V₂CdBr₆, 2D sheet
functional: HISS
electron affinity: 2.9 eV

Nb4Mo3Ru [Pmmm]
functional: MS1
density of states within about 0.4 eV of the Fermi level: 0.571 states/eV per atom

Sb₂SeTe₂ [Pnma], neutral Se interstitial (Seᵢ), 40-site supercell
functional: PBEsol+D3(BJ)
theoretical widest gap near the Fermi level: 0.258 eV
theoretical gap between filled and empty levels: 0.258 eV
expt.: undoped Sb2SeTe2 (alloy, R-3m): band gap = 0.38 eV (4.2 K, infrared transmission)

Y5HfP6 [C2/m], (010) surface, 17.6 Å film
functional: r2SCAN
mean distance to the nearest neighbour: 2.719 Å
distance between the film's outermost nuclei: 15.77 Å
shortest distance between two atoms: 2.638 Å

Li₂MgIn(110) slab [Fm3̄m], film 14.1 angstroms in thickness
functional: HSE12s+SOC
theoretical band gap: 0.0 eV

Sc4Rh2CoZn [R-3m], La substituting for Sc (next to 1 Co, 4 Rh, 6 Sc and 3 Zn), 1 in 16
functional: MS0
remark: doubtful: it includes the strain energy of another functional's geometry
substitution energy: 1.3 eV

InGa₂As₃(110) slab [C222₁], film 16.5 angstroms in thickness
functional: HISS
theoretical band gap: 1.6 eV

Y2PtTe, (11-20) film, about 12 Å thick (on the ordered crystal's own axes)
functional: PBEsol
work function: 3.4 eV

indium tantalate(100) slab [Cmmm], film 16.9 angstroms in thickness
functional: HISS
electron affinity: 5.7 eV

Cd2Ga8Sb8TeS [Pm]
functional: PBEsol
energy of mixing from CdGa4Sb4S and CdGa4Sb4Te in the R3m structure: -0.432 meV/atom

CsBr₂(110) slab [I4/mmm], film 3.4 angstroms in thickness
functional: r2SCAN
ionization energy: 5.7 eV

wolframite-type scandium niobate [P2/c], Gd on the Nb site (GdNb), 1-in-4 replacement
functional: rMS-RPBEl
theoretical widest gap near the Fermi level: 3.298 eV
theoretical gap between filled and empty levels: 0.000 eV
expt.: undoped ScNbO4 (monoclinic wolframite-type, P2/c): band gap = 4.8 eV (powder, UV-vis diffuse reflectance)